DFT results

When CaGe2P2 (space group R-3m, no. 166) is calculated with LDA, the computed band gap is 0.00 eV. We ran LDA on MgZn5SeTe5 (space group P3m1) and found that its directional harmonic mean hole mass ⟨1/mh*⟩⁻¹ is 0.228 m_0. We ran LAK on CaFeIrGe2 (space group I-4m2) (+1.5% biaxial strain in the (100) plane) and found that its computed band gap is 0.00 eV. We ran PBEsol on Pd5Pt (space group P-62m, no. 189) (lattice fixed to that of Pd5Ni) and found that its density of electronic states g(E) within roughly 0.2 eV on either side of the Fermi level is 2.174 states/eV per atom, its shear modulus (VRH average) is 56.85 GPa, its Hill-averaged Young's modulus is 159.4 GPa, its C11 is 351.3 GPa, its C12 is 247.5 GPa and its C13 is 212.5 GPa. When SnPtS3Se (space group Pm, no. 6) is calculated with HSE06, the strong optical absorption onset E_onset at 10 μm⁻¹ is 2.198 eV, the R at 589 nm is 36.48 %, the index of refraction n for 589 nm light is 4.040, the extinction coefficient at 589 nm is 0.205, the index of refraction n for 193 nm light is 2.193 and the extinction coefficient at 193 nm is 1.700. When BaSrAl4S8 (space group C222, no. 21) is calculated with r2SCAN, the atomic volume is 24.7 Å³ per atom. We ran rVV10 on beta-tin monoselenide (space group Cmcm, no. 63) and found that its computed Eg^dir is 0.380 eV. In experiments on SnSe (orthorhombic layered Pmcn, Pnma), the smallest direct gap is 1.05 eV (300 K, polarised white-light reflection/transmission). We ran PET-OMAD-S (machine-learned potential) on Au2In2Te3S (space group C2, no. 5) and found that its bulk elastic modulus is 37 GPa. We ran r2SCAN on LaMgPS (space group R-3m) and found that its formation energy per atom is -1.65 eV per atom. When TiVSTe3 (space group P3m1) is calculated with optB86b-vdW, the magnetic moment per atom is 0.20 μB/atom. We ran PET-OMat-S (machine-learned potential) on Ba3BiO (space group Pm-3m, no. 221) (under biaxial strain of +2% in the (111) plane) and found that its atomic volume is 34.4 Å³ per atom. We ran PBEsol on LuGaB2O6 (space group R-3) (+3% biaxial strain in the (0001) plane) and found that its electron band mass is 0.55 m_0. We ran LDA on MgCu2TiS4 (space group I-4, no. 82) (remark: doubtful) and found that its electron band mass is 1.10 m_0. When ordered IrI2.5Br0.5 (space group Cm, no. 8) is calculated with PET-OMat-S (machine-learned potential) (remark: doubtful: it includes the strain energy of another functional's geometry), the formation energy per atom is -0.31 eV per atom. We ran PBEsol on CeAu2Ga2 (space group I4/mmm, no. 139) and found that its spin polarization near EF is 62.07 %. When CdHg3MgSe5 (space group Imm2, no. 44) is calculated with r2SCAN+D4, the strong optical absorption onset E_onset at 10 μm⁻¹ is 2.001 eV, the R at 589 nm is 27.50 %, the index of refraction n for 589 nm light is 3.092, the extinction coefficient at 589 nm is 0.560, the index of refraction n for 193 nm light is 1.974 and the extinction coefficient at 193 nm is 1.495. We ran PBEsol on D019 WIr3 (shear strain of +2.25% between the [11-20] and [1-100] directions) and found that its density of electronic states g(E) within roughly 0.2 eV on either side of the Fermi level is 0.527 states/eV per atom, its strain energy per atom is 5.353 meV atom⁻¹ and its stress in shear is 5.287 GPa. We ran PBEsol on MnNiSn (space group Cmcm, no. 63) and found that its computed band gap is 0.00 eV. When H8Zn3P2O12 (space group P21/c, no. 14) is calculated with PBEsol, the Debye temperature derived from elastic moduli is 513.4 K. We ran PET-OMat-S (machine-learned potential) on ordered In0.75Ga0.25Sb (space group I-42m, no. 121) and found that its shear modulus (VRH average) is 18.86 GPa, its Hill-averaged Young's modulus is 48.35 GPa, its highest Γ-point phonon frequency of the simulation cell is 190.8 cm⁻¹, its configurational energy (P-4m2 ordering taken as zero) is -2.575 meV atom⁻¹, its Hill-averaged Poisson ratio is 0.282 and its empirical-model Hv is 2.848 GPa. When Ir2NiCuAl2 (space group P4mm) is calculated with r2SCAN, the atomic volume is 12.7 Å³ per atom. We ran r2SCAN on Cs4ZnCdSb2H2 (space group Pm, no. 6) (under uniaxial strain of +1% in the [001] direction, other dimensions fixed) (remark: doubtful) and found that its directional harmonic mean hole mass ⟨1/mh*⟩⁻¹ is 0.404 m_0. We ran PBEsol on MgHgBeS3 (space group P3m1, no. 156) (remark: doubtful) and found that its average high-frequency dielectric constant is 6.185 and its polarization-averaged long-wavelength refractive index is 2.487. We ran r2SCAN+rVV10 on C11H6ClO3P (space group P-1, no. 2) (3 GPa) and found that its computed Eg^dir is 2.508 eV. When YAuGa (space group C2/m, no. 12) is calculated with r2SCAN+rVV10, the density of electronic states g(E) within roughly 0.2 eV on either side of the Fermi level is 0.347 states/eV per atom. When MgAgCl3 (space group P21/m, no. 11) is calculated with PET-OMAD-S (machine-learned potential), the Debye temperature derived from elastic moduli is 184.4 K. When C4H9NO2Se (space group P-1, no. 2) (-1% strain applied along the [010] axis) is calculated with rVV10, the strain energy per atom is 0.127 meV atom⁻¹ and the uniaxial stress σ (positive in tension) is -0.578 GPa. When UTi2 (space group Fd-3m) is calculated with optPBE-vdW (remark: doubtful: it includes the strain energy of another functional's geometry), the formation energy per atom is 0.31 eV per atom. We ran WC on CsRb2Au3Sb2 (space group R-3m, no. 166) (remark: without LO-TO splitting) and found that its maximum zone-center phonon frequency (no LO-TO splitting) is 190 cm⁻¹. When CaGa2GeO6 (space group R-3, no. 148) is calculated with PBEsol, the bulk elastic modulus is 121 GPa. When HfSn4S4Se6 (space group P3m1, no. 156) is calculated with r2SCAN+rVV10, the strong optical absorption onset E_onset at 10 μm⁻¹ is 2.142 eV, the R at 589 nm is 32.30 %, the index of refraction n for 589 nm light is 3.578, the extinction coefficient at 589 nm is 0.429, the index of refraction n for 193 nm light is 2.185 and the extinction coefficient at 193 nm is 2.593. When Ir5Ag (space group P4/mmm, no. 123) is calculated with PET-OMAD-S (machine-learned potential), the lowest ω_opt(Γ) (< 0 if imaginary) is 67.63 cm⁻¹.